Simulation summary

r2SCAN+rVV10 run on spinel lithium zinc chloride finished: formation energy = -1.83 eV per atom
r2SCAN+rVV10 run on LiInSi2As4 (I-4) finished: formation energy = -0.31 eV per atom
rev-vdW-DF2 run on Al1 Ba1 Ge1 (P63/mmc, No. 194) finished: formation energy = -0.54 eV per atom
DFT-r2SCAN run on Li2NBr (C2/m) finished: formation energy = -0.96 eV per atom
DFT-r2SCAN run on sodium metaantimonite (Cc, No. 9) finished: formation energy = -1.49 eV per atom
DFT-r2SCAN run on LiBF3(BF4) (P3) finished: formation energy = -3.07 eV per atom
r2SCAN+rVV10 run on CuInBr4 (P-42c) finished: formation energy = -0.74 eV per atom
DFT-PBE run on Au2 Bi1 Tl1 (P-6m2, No. 187) finished: formation energy = -0.04 eV per atom
r2SCAN+rVV10 run on Br4 Cl1 K1 (Cmcm, No. 63) finished: formation energy = -0.68 eV per atom
r2SCAN+D4 run on antimony sulphoiodide (P3m1, No. 156) finished: formation energy = -0.28 eV per atom [measured: SbSI (phase not stated): formation enthalpy -25.4 kcal/mol (vapour pressure measurement)]
r2SCAN+rVV10 run on C1 F4 Mg1 Zr2 (R-3m, No. 166) finished: formation energy = -2.95 eV per atom
r2SCAN+D4 run on CdBrCl (R3m) finished: formation energy = -1.23 eV per atom
DFT-r2SCAN run on Na4Al3Si3O12(NO3) (Ccc2) finished: formation energy = -2.60 eV per atom
DFT-r2SCAN run on Al1 La2 N1 O3 (I4mm, No. 107) finished: formation energy = -3.05 eV per atom
r2SCAN+rVV10 run on I4 In2 Sn1 (Pbam, No. 55) finished: formation energy = -0.49 eV per atom
DFT-r2SCAN run on As1 Cs1 Hf1 O5 (Pna21, No. 33) finished: formation energy = -2.52 eV per atom
DFT-HSE06 run on As4 Ba3 Cu1 Ta1 (P212121, No. 19) finished: formation energy = -0.99 eV per atom
DFT-r2SCAN run on HfCo3 (Pm-3m) finished: formation energy = -0.08 eV per atom
DFT-HSE06 run on Ba2HfPoO6 (R-3) finished: formation energy = -2.58 eV per atom
r2SCAN+rVV10 run on copper(II) sulphide (R-3m, No. 166) finished: formation energy = -0.18 eV per atom [measured: CuS (hexagonal, P63/mmc): formation enthalpy -53 kJ/mol, or -0.275 eV/atom]
DFT-HSE06 run on Al4 Ba1 O8 Pb1 (Imm2, No. 44) finished: formation energy = -2.85 eV per atom
DFT-PBEsol run on alpha-diplatinum silicide finished: formation energy = -0.75 eV per atom [measured: formation enthalpy -190 kJ/mol (298.15 K, calorimetry)]
DFT-r2SCAN run on tantalum oxide phosphate (P-4m2, No. 115) finished: formation energy = -2.78 eV per atom
r2SCAN+rVV10 run on In2 Na16 S7 (I4/mmm, No. 139) finished: formation energy = -1.07 eV per atom
r2SCAN+rVV10 run on Cl7 Nb3 Te1 (P-3m1, No. 164) finished: formation energy = -1.55 eV per atom
DFT-r2SCAN run on LiAgI2 (P4/mmm) finished: formation energy = -0.81 eV per atom
DFT-r2SCAN run on Cs2 O7 Sr1 V2 (R-3m, No. 166) finished: formation energy = -2.72 eV per atom
r2SCAN+rVV10 run on TlTaBr5Cl3 (P1) finished: formation energy = -1.05 eV per atom
r2SCAN+rVV10 run on Cl4 Rb3 Tl1 (R-3m, No. 166) finished: formation energy = -2.00 eV per atom
r2SCAN+rVV10 run on H3 N1 O3 Sb2 (P31m, No. 157) finished: formation energy = -0.90 eV per atom
DFT-HSE06 run on copper germanium sulphide (Imm2, No. 44) finished: formation energy = -0.43 eV per atom [measured: Cu2GeS3 (Cc): formation enthalpy -214 kJ/mol (by electromotive force measurements)]
DFT-r2SCAN run on Be1 Ca1 Mg1 N2 (I4mm, No. 107) finished: formation energy = -0.95 eV per atom